DFT results

PBEsol predicts that rhombohedral Ti₂Co₃Ir in R-3m (sheared by +2.25% between the [11-20] and [0001] axes) has a density of states N(E) averaged over approximately E_F ± 0.2 eV of 1.375 states/eV per atom, a strain-induced change in total energy of 2.371 meV/atom and a shear stress τ of 2.662 GPa.
r2SCAN predicts that cubic BaPbO3 in Pm-3m has an enthalpy of formation of -1.93 eV per atom.
PET-MAD-S 1.6+D3(BJ) (machine-learned potential) gives rhombohedral CaAgTeI in R-3m an average volume per atom of 31.9 Å³/atom.
LDA predicts that cubic PtCu₃ in Pm-3m (remark: doubtful) has a Fermi-surface average of v_F of 5.130 10⁵ m/s.
MACE-MPA-0 (machine-learned potential) predicts that monoclinic Mn₄HgS₄Te in Cm has a lowest zone-center optical phonon frequency (negative if imaginary) of 30.23 cm-1.
When unstrained GaAs (F-43m) is measured, the volume is 22.59 Å³/atom (diffraction). r2SCAN gives 2H-gallium arsenide ((11-20) in-plane biaxial strain of -3%) an average volume per atom of 21.8 Å³/atom.
r2SCAN gives rhombohedral Ag₂TaNbO₆ in R3 a calculated density of 7.981 g/cm3, an average nearest-neighbor distance of 2.023 angstrom, a cell length a of 5.528 angstrom, a lattice parameter c of 13.81 angstrom and an average distance from the Ag site to its 6 nearest neighbors of 2.587 angstrom.
r2SCAN gives hexagonal Ba₅Ga₅Si in P-6m2 an enthalpy of formation of -0.50 eV per atom.
optPBE-vdW gives orthorhombic C₄H₆O₂ in Fdd2 an electron effective mass of 1.63 m_0.
MACE-MPA-0 (machine-learned potential) predicts that trigonal SnPt₃Te₈ in P-3m1 has an average volume per atom of 27.0 Å³/atom.
r2SCAN predicts that hexagonal ZnSe (zinc selenide) in P6₃mc has a lowest zone-center optical phonon frequency (negative if imaginary) of 21.48 cm-1.
HSE06 gives hexagonal ScZrNi₄Al₂ in P-6m2 an average volume per atom of 14.4 Å³/atom.
vdW-DF2 gives hexagonal TiNi₇ in P-6m2 a magnetic moment per atom of 0.14 μB per atom.
PBEsol+SOC gives NdPt2Zn3 in P6/mmm a largest on-site spin moment of 3.012 μ_B and a highest atom-resolved orbital moment m_L in absolute value of 1.987 μ_B.
HSE06 predicts that ZrCuSi in P63/mmc has a bulk modulus B_0 of 147 GPa.
PBEsol gives C54 titanium digermanide in Fddd (+1.5% [010] uniaxial strain) a density of states N(E) averaged over approximately E_F ± 0.2 eV of 0.363 states/eV per atom, a strain-induced change in total energy of 2.268 meV/atom and a uniaxial normal stress (compression negative) of 3.528 GPa.
PBEsol gives tetragonal Cr₂Co₅Ni in I4/mmm (remark: doubtful) an enthalpy of formation of 0.01 eV per atom.
EAM (force field) predicts that rhombohedral Fe₂CoPt₃Ni₂ in R3m has an elastic constant C44 of 50.76 GPa, a ν (Hill average) of 0.363, an aggregate compressional wave velocity V_P of 4.124 km/s, a transverse wave speed c_T in a polycrystalline solid of 1.911 km/s and a Debye temperature from elastic wave velocities of 275.7 K.
r2SCAN gives trigonal WReS₂Se₂ in P3m1 a density of states N(E) averaged over approximately E_F ± 0.2 eV of 0.612 states/eV per atom.
LDA predicts that cubic RuNiPtIn in F-43m has a magnetic moment per atom of 0.23 μB per atom.
rVV10 predicts that orthorhombic C₅H₇I₂N₅ in Pnma (remark: without LO-TO splitting) has a maximum zone-center phonon frequency (no LO-TO splitting) of 3340 cm-1.
r2SCAN gives tetragonal Ti₄IrCo in P4/mmm (remark: doubtful: it includes the strain energy of another functional's geometry) an enthalpy of formation of -0.52 eV per atom.
r2SCAN predicts that CuZn2P2O8 in P-1 (-3.6% biaxial strain in the (100) plane) has a computed band gap of 1.51 eV.
In experiments on WNi4 (I4/m), the volume is 11.67 Å³/atom (diffraction). r2SCAN+rVV10 gives tetragonal WNi₄ in I4/m an average volume per atom of 11.3 Å³/atom.
In the lab, unstrained CuC4N6 (Pnnm) shows an ordered moment of 1.05 μB (powder, for Cu). SCAN+rVV10 predicts that CuC4N6 in P42/mnm (on the lattice of MnC4N6) has a reciprocal of the direction-averaged inverse hole effective mass of 2.716 m_0 and a largest on-site spin moment of 0.724 μ_B.
MS-PBEl predicts that monoclinic VSn₂Se₆ in C2/m has a magnetic moment per atom of 0.12 μB per atom.
PBEsol predicts that monoclinic Mo₄Ru₆CoNi in Cm has a density of states N(E) averaged over approximately E_F ± 0.4 eV of 1.028 states/eV per atom.
rev-vdW-DF2 gives rhombohedral Si₂C₃ in R3m (2 GPa) an average volume per atom of 9.7 Å³/atom.
vdW-DF2 predicts that hexagonal CSe₂ (carbon diselenide) in P6₃/mmc has an enthalpy of formation of 1.63 eV per atom.
PET-OMat-S (machine-learned potential) gives tetragonal ZrRh₈ in I4/mmm a bulk modulus B_0 of 221 GPa.
HSE06 gives tetragonal Ag₄SnSb in P4mm an elastic constant C33 of 134.3 GPa, an elastic constant C44 of 1.67 GPa and a ν (Hill average) of 0.430.
PBEsol gives orthorhombic TiSi₃C₄ in Amm2 a bulk modulus B_0 of 203 GPa.